Calculated properties

Q: What does HSE06 give for AgBS2 (I-42d)?
A: The computed minimum vertical gap between the valence and conduction bands is 3.14 eV and the computed E_g (with SOC) is 2.99 eV.

Q: What does r2SCAN+U give for Li2Cu2TeO6 (C2/m)?
A: The E above hull is 0.0 meV atom⁻¹, the mass per unit volume is 5.16 g cm⁻³ and the energy of formation including the spin-orbit interaction is -1.414 eV atom⁻¹.

Q: What does r2SCAN give for Sr2NiCu3Ge4 (P-4m2) (remark: metallic, and in good metals electrons carry most of the heat)?
A: The B/G ratio is 2.07, the v_l is 4.55 km/s, the shear-wave speed c_s is 2.47 km/s, the v_m is 2.75 km/s, the Debye temperature T_D is 312 K and the minimum lattice thermal conductivity is 0.76 W/m-K.

Task: estimate the r2SCAN result for Mg3VAu12 (P4/mmm).
Answer: smallest gold–gold separation d_min 2.88 Å, shortest V–Au distance 2.88 Å and shortest Mg–Au distance 2.90 Å

Q: What does r2SCAN give for VRuIr2 (Ama2)?
A: The unscreened Drude plasma energy is 4.26 eV, the smallest eigenvalue of the unscreened plasma frequency tensor is 3.99 eV, the percentage of solar radiation absorbed by an opaque slab is 34 %, the luminous transmittance T_lum for a 10 nm thin film is 6 %, the hyperbolic spectral bandwidth Δ(ħω) is 0.00 eV and the avg. Im ε_inter for λ from 800 to 2500 nm is 51.

Q: What does r2SCAN+rVV10 shifted to the HSE06 gap give for AgZrBr6 (C2/m)?
A: The computed absorption onset energy minus bandgap is 0.08 eV, the threshold energy for direct absorption of 10 per micrometer is 1.04 eV, the absorption coefficient at 589 nm from direct transitions is 3.7 per μm and the maximum theoretical PV efficiency for a 0.5-micrometer-thick absorber (direct absorption only) is 27.8 %.

Q: What does r2SCAN give for LaPd2P (Cmcm)?
A: The intraband plasma frequency is 3.33 eV, the square root of the mean-square Fermi velocity is 3.54 ×10⁵ m/s, the ρ_0 × λ is 17.1 ×10⁻¹⁶ Ω m², the plasma frequency along the direction where it is lowest is 3.01 eV, the maximum plasma frequency is 3.75 eV and the electrical resistivity times electron mean free path (ρ·λ) for transport along the best axis is 14.9 ×10⁻¹⁶ Ω m².

Q: What does r2SCAN with spin–orbit coupling give for ScCo4Pd (F-43m)?
A: The magnetization due to electron spin is 1.01 T.

Q: What does HSE06 give for RbSn(SO4)2 (P-3)?
A: The largest sphere-integrated Sn moment magnitude is 0.24 μ_B.

Task: estimate the r2SCAN+rVV10 result for La3Ge3Br2 (C2/m).
Answer: volume 27.2 Å³/atom
In experiments on it, the volume is 27.17 Å³/atom (diffraction).

Q: What does r2SCAN give for Zr6NbIr5 (Cmmm)?
A: The Bader volume averaged over Zr sites is 13.1 Å³, the Bader volume averaged over Nb sites is 19.0 Å³ and the Bader volume averaged over Ir sites is 23.7 Å³.

Q: What does r2SCAN give for Ba5Sr4Ca3 (P-1)?
A: The volume is 57.4 Å³/atom.

Task: estimate the r2SCAN result for RbLuO2 (R-3m).
Answer: incompressibility 94 GPa

Task: estimate the r2SCAN result for Sr4InBi (Pmmn).
Answer: Sr 4d projected DOS at the Fermi level (states/eV per Sr atom) 0.10, In 5s projected DOS at the Fermi level (states/eV per In atom) 0.004, In 5p projected DOS at the Fermi level (states/eV per In atom) 0.13, Bi 6s projected DOS at the Fermi level (states/eV per Bi atom) 0.004 and Bi 6p projected DOS at the Fermi level (states/eV per Bi atom) 0.033

Q: What does HSE06 give for RbAgZnCl4 (P21/m)?
A: The computed band-gap energy is 4.56 eV.

Task: estimate the HSE06 result for C15H14N4O4 (P-1).
Answer: computed minimum vertical gap between the valence and conduction bands 2.61 eV and computed E_g (with SOC) 2.56 eV